DFT results

| formula | symmetry | functional | result | experimental value |
|---|---|---|---|---|
| ordered Sb2Se1.5S1.5 | Pmc21 | HSE06 | calculated E_g (direct) 1.60 eV; calculated band gap including spin-orbit coupling 1.42 eV; calculated direct band gap with SOC 1.54 eV | Sb2Se1.5S1.5 (alloy, Pnma): band gap = 1.33 eV (nanostructure, optical absorption) |
| HgCs2I2Br2 | P21/m | r²SCAN+rVV10 | calculated E_g (direct) 2.62 eV; calculated band gap including spin-orbit coupling 2.42 eV | - |
| PdO2Cl2 | P-1 | HSE06 | calculated E_g (direct) 2.89 eV | - |
| Cs3Hg2F9 | P-3m1 | HSE06 | calculated E_g (direct) 0.47 eV; calculated band gap including spin-orbit coupling 0.47 eV | - |
| AgCeFr2I6 | Fm-3m | HSE06 | calculated E_g (direct) 3.94 eV | - |
| TlSbO3 | P6322 | r²SCAN+rVV10 | calculated E_g (direct) 2.74 eV; calculated band gap including spin-orbit coupling 2.64 eV | - |
| pyrochlore In2Mn2O7 | - | HSE06 | calculated E_g (direct) 3.13 eV | - |
| beta-CrHgO4 | - | HSE06 | calculated E_g (direct) 2.74 eV; calculated band gap including spin-orbit coupling 2.70 eV; calculated direct band gap with SOC 2.70 eV | - |
| V3Se4 | C2/m | HSE06 | calculated E_g (direct) 0.53 eV | - |
| AcBaPSe | R3m | HSE06 | calculated E_g (direct) 1.65 eV; calculated band gap including spin-orbit coupling 1.51 eV; calculated direct band gap with SOC 1.57 eV | - |
| SnCrMgCl6 | Cc | r²SCAN+U+rVV10 | calculated E_g (direct) 1.52 eV; calculated band gap including spin-orbit coupling 1.50 eV | - |
| tetragonal tungsten bronze Ta4ZrBa3O15 | - | HSE06 | calculated E_g (direct) 3.82 eV; calculated band gap including spin-orbit coupling 3.81 eV; calculated direct band gap with SOC 3.81 eV | - |